DFT results

## tetragonal Ta6ON5 (I4/mmm)
SevenNet-0 (machine-learned potential) results
modulus of rigidity (Hill average): 95.72 GPa
modulus of elasticity (Hill average): 256.6 GPa
C11: 372.1 GPa
C12: 212.4 GPa
C13: 188.4 GPa
C33: 499.7 GPa

## hexagonal Sc2O3 (P63/mmc)
LDA+U results
atomic volume: 11.8 Å³/atom
experiment: Sc2O3 (Ia-3): volume = 11.92 Å³/atom (diffraction)

## trigonal Zn3MgSe4 (P3m1)
GGA-PBEsol results
reciprocal of the direction-averaged inverse hole effective mass: 0.295 mₑ
modulus of rigidity (Hill average): 23.42 GPa
modulus of elasticity (Hill average): 62.17 GPa
C11: 94.62 GPa
C12: 46.28 GPa

## tetragonal VTiGe (I4/mmm)
WC results
DOS within ~0.2 eV of EF: 0.583 states/eV per atom

## rhombohedral PdK4P2 (R-3m)
r²SCAN results
theoretical band gap Eg: 0.00 eV

## monoclinic Ni4Co3Hf2 (C2/m), -1.6% biaxial strain in the (010) plane
r²SCAN results
unit-cell parameter a: 4.523 Å
b-axis lattice constant: 8.204 Å
c: 6.213 Å
calculated density: 11.52 g/cm³
average nearest-neighbour interatomic distance: 2.397 Å
distance from nickel to the closest atom in its first coordination shell: 2.347 Å

## orthorhombic HfBa2STe2Se (Immm), -0.8% biaxial strain in the (010) plane
HLE16 results
theoretical band gap Eg: 0.55 eV

## CaWO4 (I41/a), +3% uniaxial strain along [001], other dimensions held
r²SCAN results
strain energy: 3.997 meV per atom
uniaxial stress σ (positive in tension): 3.619 GPa

## orthorhombic Ta2AsP (Imm2), Imm2 order with 50% unlike pairs
PET-OMat-S (machine-learned potential) results
atomic volume: 16.7 Å³/atom

## BaIn4Sb2 (C2/m)
MACE-MPA-0 (machine-learned potential) results
remark: doubtful: it relaxed to a cell whose proportions differ from the given one's by over 8%
atomic volume: 32.1 Å³/atom

## tetragonal In2Pd (I4/mcm)
optB88-vdW results
remark: doubtful
DOS within ~0.2 eV of EF: 0.378 states/eV per atom

## tetragonal MnBa2TeO6 (P4/mmm), P4/mmm order with 67% unlike pairs
GGA-PBEsol results
DOS within ~0.4 eV of EF: 0.098 states/eV per atom
degree of spin polarisation around EF: 40.38 %
maximum local spin moment: 2.978 μ_B
configurational energy (Fm-3m ordering taken as zero): 8.206 meV per atom
experiment: MnBa2TeO6 (Fm-3m): ordered moment = 4.34 μB (for Mn, 2.1 K, neutron powder diffraction)

## LaTi2FeO6 (R3)
GGA-PBEsol results
net magnetic moment μ: 0.30 μB/atom

## HfTa5Si4 (P4/m)
GGA-PBEsol results
DOS within ~0.2 eV of EF: 0.504 states/eV per atom

## orthorhombic RhCo7 (Imm2)
PBEsol+DMFT results
long-time d-shell moment in the paramagnet (maximum over sites): 0.726 μ_B
largest instantaneous d-electron local moment: 1.614 μ_B
quasiparticle mass enhancement factor m*/mb: 2.031

## layered CrLiO2 (R-3m), spins ferromagnetic
GGA-PBEsol results
maximum local spin moment: 2.395 μ_B
experiment: CrLiO2 (R-3m): ordered moment = 2.68 μB (for Cr, give or take 0.13)

## orthorhombic Co5Mo (Cmmm)
PBEsol+DMFT results
long-time d-shell moment in the paramagnet (maximum over sites): 0.437 μ_B
largest instantaneous d-electron local moment: 1.761 μ_B
quasiparticle mass enhancement factor m*/mb: 1.698

## cubic AlFeRu2 (Fm-3m)
r²SCAN results
remark: not the ground state
bulk modulus K: 233 GPa

## tetragonal Pd8Fe (I4/mmm), on the lattice of FeAu8
OFR2 results
net magnetic moment μ: 0.68 μB/atom

## tetragonal W5V4Ta (P4/mmm)
r²SCAN results
C33: 379.5 GPa
C44: 37.38 GPa
Poisson's ratio (Hill): 0.399
longitudinal sound velocity vl (polycrystalline): 4.777 km/s
transverse sound velocity vt of the polycrystalline aggregate: 1.955 km/s
elastic Debye temperature θD: 267.7 K

## C15 NbCo2 (Fd-3m)
WC results
remark: doubtful: the average over energy may be far from the value at the Fermi level itself, and can even change the other way
DOS within ~0.2 eV of EF: 1.576 states/eV per atom

## monoclinic CuAu5Ag4 (P2/m)
BEEF-vdW results
remark: doubtful: it includes the strain energy of another functional's geometry
ΔHf: -0.02 eV/atom

## MoNi3Co2 (P-6m2)
r²SCAN results
DOS within ~0.2 eV of EF: 0.959 states/eV per atom
degree of spin polarisation around EF: -49.43 %
maximum local spin moment: 2.070 μ_B

## cubic PtPdV6 (Pm-3)
HSE results
remark: doubtful: it includes the strain energy of another functional's geometry
ΔHf: -0.36 eV/atom